At the PW91 level, the (10-10) surface of In5GaP6 [P31m] (6.2 Å film) shows a calculated bandgap energy of 1.2 eV. According to r2SCAN, YCu2 [Imma] has an average DOS within approximately ±0.2 eV of the Fermi level of 0.620 states/eV per atom. According to PBEsol, Al substituting for Ge (site 2 of 2) in Ge5HfN8 [I-4] (1 in 10) has a total spin magnetic moment of the cell of 0.998 Bohr magnetons and a largest single-site spin moment (m_max) of 0.062 Bohr magnetons. At the PET-OMAD-S (machine-learned potential) level, Pt3PdSiGe3 [I4mm] shows an average volume per atom of 15 A^3/atom. At the rev-vdW-DF2 level, a neutral sulfur-on-selenium antisite defect (next to 1 Hf and 2 Pt) in PtHfS2Se2 [Pm] (cell size N_atoms = 24) shows an average outward relaxation of the first-neighbor shell around the defect of -0.011 Å and a max. displacement of host atoms of 0.032 Å. At the PBEsol level, a (110) slab of SnPbTe2 (film thickness ~10 Å, {100}-oriented with respect to the parent cubic axes, Ge in place of the outermost Sn) shows a calculated bandgap energy of 0.4 eV. According to PBE, a nanosheet of PbGeCTe [P3m1] (number of layers: 3) has a calculated bandgap energy of 0.0 eV. At the RPBE level, aluminum-site zinc (next to 9 Al, 2 Mo and 3 Ru) in Al4RuMo [Cmmm] (sublattice concentration 1/24) shows an average DOS within approximately ±0.4 eV of the Fermi level of 0.829 states/eV per atom. According to LDA, a Tl2Ba(10-10) slab [P63/mmc] (d_slab = 9.1 Å) has a vacuum work function of 3.9 eV. According to HSE06@PBE, a GaInS3(11-20) slab [R3c] (d_slab = 12.7 Å) has a calculated bandgap energy of 2.4 eV. Measurements on bulk GaInS3 (P61) find a band gap of 2.73 eV (imaging spectroscopic ellipsometry). At the LAK level, BiAsFeAlO6 [R3] (remark: doubtful: it includes the strain energy of another functional's geometry) shows an E_form of -1.9 eV per atom. According to PBE, a neutral Si-on-Sn antisite (next to 4 Ge) in Sn2Si3Ge5 [Cm] (30-atom cell) has an average DOS within approximately ±0.4 eV of the Fermi level of 0.072 states/eV per atom. According to SevenNet-0 (machine-learned potential), a rutile germanium dioxide(100) slab (d_slab = 8.9 Å) has an E_surf of 0.8 J m-2. At the LDA level, a rocksalt potassium chloride(110) slab [Fm-3m] (d_slab = 11.0 Å) shows a valence band maximum below the vacuum level of 5.7 eV. When KCl (Fm-3m) is measured, the ionisation energy is 8.72 eV (photoelectric threshold). At the PBE level, a nanosheet of ordered Sb2Se0.5Te2.5 shows a CBM depth below vacuum of 4.4 eV. At the PBEsol level, a neutral phosphorus vacancy in zincblende indium phosphide [F-43m] (cell size N_atoms = 32) shows an average outward relaxation of the first-neighbor shell around the defect of -0.248 Å and a max. displacement of host atoms of 0.248 Å. According to PBE, a neutral Al vacancy (6-fold site) in Sc2InAl2N5 [Cm] (30-atom cell) (remark: doubtful) has a total spin magnetic moment of the cell of 0.327 Bohr magnetons and a largest single-site spin moment (m_max) of 0.039 Bohr magnetons. At the optB88-vdW level, a neutral tellurium vacancy (next to 3 W) in ordered W0.5Mo0.5Te2 [P-6m2] (supercell size: 24 atoms, reference: pure elements) (remark: doubtful: it includes the strain energy of another functional's geometry) shows an E_f of 2.8 eV. According to MS2, a sheet of GeSb2Te4 (remark: doubtful) has a CBM depth below vacuum of 4.3 eV. At the LDA level, Pb2AlGa3O8 [P1] shows an energy relative to the composition-weighted average of PbGa2O4 and PbAl2O4 in their Ama2 forms of 3.435 meV atom⁻¹. According to PBE, an alpha-gallium nitride(10-10) slab (d_slab = 11.2 Å) has a CBM depth below vacuum of 4.2 eV. As measured, it has an electron affinity of 4.06 eV ((10-10) face, scanning tunnelling spectroscopy in vacuum). According to PBE, a TiZr2N3(10-10) slab [P-3m1] (d_slab = 10.9 Å) (remark: doubtful: it includes the strain energy of another functional's geometry) has an E_surf of 2.5 J m-2. According to PBEsol, N substituting for O (site 1 of 8) in Zn2InAl3O8 [P1] (1 in 16) has an a-axis lattice constant of 3.154 Å, a b lattice parameter of 5.495 Å, a lattice parameter c of 8.706 Å, an average distance from the impurity site to the 4 nearest atoms of 2.051 Å and a relative change in volume per atom of 0.338 %. At the LDA level, a ZrFe2Si2(100) slab [I4/mmm] (d_slab = 3.8 Å) (remark: doubtful) shows an average DOS within approximately ±0.2 eV of the Fermi level of 1.293 states/eV per atom.